DFT results

hexagonal NiSe (P63/mmc), +1% biaxial strain in the (11-20) plane by LDA → calculated energy gap 0.00 eV
MnFeNi₂ (Pmmm, No. 47), sheared by +2.25% between the [001] and [010] axes by PBEsol → calculated energy gap 0.00 eV
ordered AlAs₀.₅Sb₀.₅ (P3m1, No. 156) by GW (G₀W₀@PBE) → calculated energy gap 0.96 eV
ScBiO3 (P63/mmc) by PBE → calculated energy gap 1.83 eV
NaAsSe₂ (R-3m, No. 166), keeping the AgAsSe₂ lattice by r2SCAN+rVV10 → calculated energy gap 0.94 eV; vs observed: unstrained NaAsSe2 (Pc): band gap 1.75 eV (powder, optical absorption edge)
Pd2GeSi (Pmc21), +1.8% shear strain between [001] and [100] by PBE → calculated energy gap 0.00 eV
Fe₂Ni (P-3m1, No. 164), (10-10) plane strained biaxially by +1.5% by PBEsol → calculated energy gap 0.00 eV
NaFeO₂ (C2/m, No. 12), (001) plane strained biaxially by -2% by AM05 → calculated energy gap 0.00 eV
Al4PAs3 (Amm2), -2.4% biaxial strain in the (001) plane, other dimensions held by PBEsol → calculated energy gap 1.00 eV
Fe3CdSn (R3m) by PBE → calculated energy gap 0.00 eV
Mg2CdZnS4 (I-42m), +2.4% biaxial strain in the (001) plane by mBJ → calculated energy gap 3.60 eV
InScAl₂N₄ (P-42m, No. 111) by HSE06 → calculated energy gap 3.56 eV
Pb₂ZrSnO₆ (Cm, No. 8) by LDA → calculated energy gap 2.39 eV
Ga3P2As (Imm2) by PBEsol → calculated energy gap 1.30 eV
CuGaSSe (Cc, No. 9), (100) plane strained biaxially by -1.2% by B3LYP → calculated energy gap 1.85 eV; vs observed: unstrained CuGaSSe (I-42d): optical gap 1.92 eV (temperature not clearly stated, probably 77 K, absorption)
CrO₂ (Pnma, No. 62), ferromagnetic (010) planes stacked antiferromagnetically by PBE → calculated energy gap 0.00 eV
PbSn3O4, sheet by HSE06@PBE → calculated energy gap 3.45 eV
C5SnN8 (I-4), at 9 GPa by PBE0@PBE → calculated energy gap 2.96 eV
BN (Fmm2, No. 42), (010) plane strained biaxially by +1.5% by GW (G₀W₀@PBE) → calculated energy gap 4.83 eV; vs observed: unstrained BN (phase not stated): band gap 6.4 eV (300 K, indirect)
SrPbIr₂O₆ (Pmn2₁, No. 31) by PBEsol → calculated energy gap 0.00 eV
Hg₆S₂Se₃Te (P3m1, No. 156), (0001) plane strained biaxially by +1% by HSE06 → calculated energy gap 0.00 eV
AgAl₅ (P2/m, No. 10) by LDA (VWN) → calculated energy gap 0.00 eV
KAlTe₂ (I4/mcm, No. 140) by GW (G₀W₀@PBE) → calculated energy gap 2.71 eV
Ti2SeS (Imm2), -1.5% biaxial strain in the (100) plane by PBEsol → calculated energy gap 0.00 eV